Computed values

## CuIrS2 [R-3m, rhombohedral], (11-20) face, d_slab = 14.3 Å
HSE06 hybrid DFT results
ionization potential (IP): 5.76 eV

## H2Ti6O13 [C2/m]
r2SCAN meta-GGA results
a-axis length: 14.73 angstrom
unit-cell edge length b: 3.731 angstrom
length of lattice vector c: 9.312 angstrom
lab value: a = 14.67, b = 3.745, c = 9.259 Å (295 K, neutron powder diffraction, on the paper's own axes)

## MnAg3Se4 [I-42m, tetragonal]
MACE-MPA-0 (machine-learned potential) results
elastic stiffness coefficient c44: 12.57 GPa
Poisson's ratio (Hill): 0.408
vL (polycrystal): 3.341 km s⁻¹
shear sound speed (polycrystalline): 1.317 km s⁻¹
Debye temperature from elastic constants: 149.6 K

## Zr2TiSe6 [P-31m, trigonal], atomically thin sheet, 2-layer-thick film
r2SCAN+D3(BJ) results
EA: 5.35 eV